Simulation summary

CaHCl2 (space group P-1)
functional: HSE
lattice constant a: 4.131 Å
lattice constant b: 7.159 Å
lattice constant c: 9.226 Å

iron aluminum indium silicide (Fe3AlInSi3) (space group P-1)
functional: HSE
volume: 12.6 Å³/atom

Fe2CoNiGe8 (space group Immm)
functional: r²SCAN
density: 6.696 g/cm³
mean distance to the nearest neighbour: 2.294 Å
lattice constant a: 6.182 Å
lattice constant b: 8.061 Å
lattice constant c: 8.066 Å
mean distance from Co to its 6 nearest neighbours: 2.301 Å

cadmium zinc sulfide (CdZn4S5) (space group Imm2), (100) surface plane, 7.7-Å-thick slab
functional: HSE
calculated band gap: 3.34 eV
measured: CdZn4S5 (alloy, F-43m): band gap = 3.25 eV (film, 190 nm, optical absorption)

magnesium methanide (Mg2C) (space group Fm-3m), (111) surface plane, 18.8-Å-thick slab
functional: HSE12s
calculated band gap: 1.44 eV

indium monoantimonide-IV (space group Cmcm)
functional: vdW-DF-cx
density of states within about 0.4 eV of the Fermi level: 0.349 states/eV per atom

AlGaAgNaO4 (space group I-4)
functional: r²SCAN
volume: 12.9 Å³/atom

Ca2PtAuN (space group P4/mmm), S substituting for N, 1 in 8
functional: r²SCAN
lattice constant a: 5.019 Å
lattice constant c: 3.931 Å
mean distance from the doped site to its 2 nearest neighbours: 2.228 Å
change in volume per atom: 3.085 %

dicobalt diphosphate (Co2P2O7) (space group C2/m), (110) surface plane, 5.0-Å-thick slab
functional: r2SCAN+rVV10
magnetic moment: 0.55 μB/atom

BaRuRhP2 (space group I-4m2), neutral Ru vacancy, 25-atom cell, from the pure elements
functional: GGA-PBEsol
formation energy: 2.09 eV

intermetallic Zr2AgAl2 (space group P4/mbm), neutral Ag-on-Al antisite (Ag(Al)), simulation box of 40 atoms
functional: r²SCAN
density of states within about 0.4 eV of the Fermi level: 0.479 states/eV per atom

Tl5Nb2S4Br9 (space group C2/m)
functional: r²SCAN
lattice constant a: 12.56 Å
lattice constant b: 16.09 Å
lattice constant c: 7.266 Å